Calculations on B20 CoSi with PBE yield a V/N of 10.9 Å³/atom. With HSEsol, we obtain for O4 Rh3 (#227) a calculated direct band gap of 1.866 eV and a largest local magnetic moment (spin contribution) of 1.782 Bohr magnetons. Calculations on Cr1 Cs1 Li1 O4 (#216) with PBE yield a Hill-averaged Poisson ratio of 0.338, a v_L (polycrystal) of 4.050 km s⁻¹, a v_t (polycrystal) of 2.003 km s⁻¹ and an elastic-constant Debye temperature T_D of 247.0 K. Experiment gives GaAs (F-43m) a volume of 22.59 Å³/atom (diffraction). Calculations on SC16 GaAs with PET-OMat-S (machine-learned potential) yield a V/N of 21.9 Å³/atom. With PBE, we obtain for C7 Nb5 Ta2 (#12) an E_form of -0.64 eV per atom. Calculations on C1 Nb1 Ru1 (#189) with vdW-DF yield a D(E) averaged from about 0.2 eV below to about 0.2 eV above E_F of 0.585 states/eV per atom. Calculations on Cu1 O4 Sr1 Ti1 (#107) with PBE yield a unit cell dimension a of 3.742 Å, a c lattice constant of 12.02 Å, a ρ of 5.188 g/cc and an average nearest-neighbor distance of 2.030 Å. Calculations on Ga4 S1 Se1 Te2 (#156) with GW (G0W0 from PBEsol) yield a calculated energy band gap of 0.76 eV. With PBEsol, we obtain for Br6 Cd1 Cs2 Pb1 (#123) a calculated energy band gap of 0.55 eV. With PBEsol, we obtain for HfZrO4 (P-4m2) (-2% biaxial strain in the (001) plane) a unit cell dimension a of 3.498 Å, a c lattice constant of 5.204 Å, a ρ of 8.704 g/cc, an average nearest-neighbor distance of 2.047 Å, a shortest center-to-vertex distance in the Hf coordination polyhedron of 2.041 Å and a d_max from Hf to its first coordination shell of 2.041 Å. Calculations on Al2 As5 Ga5 P2 (#160) with PBEsol yield an E_form of -0.37 eV per atom. With LDA, we obtain for Fe1 Nb1 S4 (#187) (remark: doubtful: it includes the strain energy of another functional's geometry) an E_form of -0.84 eV per atom.